Formula  Space group  Functional  Remark  Top optical phonon [cm-1]  observed
skutterudite CoAs3  -  B3LYP  without LO-TO splitting  305  -
diamond cubic Si  -  vdW-DF-cx  without LO-TO splitting  509  highest zone-centre phonon 520.4 cm⁻¹ (diamond cubic, Raman spectroscopy)
Cu2CoSnS4  I-42m  r²SCAN+rVV10  without LO-TO splitting  350  -
orthorhombic Ta3N5  -  MS2  without LO-TO splitting  898  Ta3N5 (orthorhombic Ta3N5, Cmcm): highest zone-centre phonon 910 cm⁻¹ (film, 300 K, Raman spectroscopy)